* Sr3Ga2O6 (space group I4/mmm): SevenNet-0 (machine-learned potential) (remark: without LO-TO splitting) highest phonon wavenumber at q = 0 (without LO–TO splitting) 614 cm⁻¹
* Mg4NiRh (space group Cmmm): DFT-r2SCAN (remark: without LO-TO splitting) highest phonon wavenumber at q = 0 (without LO–TO splitting) 318 cm⁻¹
* delta-AuSn: MACE-MPA-0 (machine-learned potential) (remark: without LO-TO splitting) highest phonon wavenumber at q = 0 (without LO–TO splitting) 143 cm⁻¹
* SiO₂ (space group I4̄, No. 82): DFT-PBEsol (remark: without LO-TO splitting) highest phonon wavenumber at q = 0 (without LO–TO splitting) 1162 cm⁻¹; vs experiment: SiO2 (P42/mnm): highest zone-centre phonon 966.2 cm⁻¹ (Raman)